Computed values

Sc2InN3 [No. 11]; r²SCAN+D3(BJ)-ATM; average ε∞: 8.247
ordered Si0.5Ge0.25Sn0.25 [No. 160], (11-20)-oriented surface, 8.2 Å film with H-terminated surfaces; MACE-MPA-0 (machine-learned potential); surface formation energy with respect to the bulk and H2 molecules: 0.141 J/m²
KNaTe [No. 62], (001)-oriented surface, film 18.8 angstroms in thickness; BLYP; specific surface energy: 0.25 J/m²
ordered SnS0.5Se1.5 [No. 6]; PBE+D3(BJ); average interlayer spacing: 5.961 Å
ScCu2GaO4 [P-3m1], neutral Cu vacancy, 32-atom cell; PBEsol0; calculated largest spacing between adjacent energy levels near the Fermi level: 1.783 eV; calculated electronic gap between occupied and empty levels: 0.000 eV; total spin moment ms of the cell: 1 μB; max. atomic spin moment ms: 0.240 μB
NbTiN2 [No. 156], (11-20)-oriented surface, film 4.8 angstroms in thickness; DFT (r2SCAN); vacuum work function: 3.34 eV
Na4IrO4 [No. 87], (001)-oriented surface, film 9.5 angstroms in thickness; DFT-PBE (remark: doubtful); electron affinity χ: 3.31 eV
GdYSb2 [R-3m], neutral Gd-on-Y antisite, 28-atom cell; DFT (r2SCAN); near-Fermi-level density of states (DOS, window half-width ≈ 0.4 eV): 0.121 states/eV per atom; spin polarisation of the electronic states near the Fermi level: 12.80 %; total spin moment ms of the cell: 56.23 μB; max. atomic spin moment ms: 7.068 μB
ZnTe [F-43m]; DFT-PBE; atomic volume: 29.5 Å³/atom [experiment: volume 28.08 Å³/atom (diffraction)]
YNbO4 [P21]; DFT-PBE; electron effective mass: 1.45 m₀
Sb2OS2 [No. 12], two-dimensional crystal, 1 ML; r²SCAN+D3(BJ); average distance from each atom to its closest neighbor: 2.275 Å; thickness between the outermost atoms: 3.138 Å; lattice parameter along the a axis: 4.046 Å; length of lattice vector b: 10.13 Å
TaNbCN [R3m]; DFT-PBEsol; atomic volume: 10.8 Å³/atom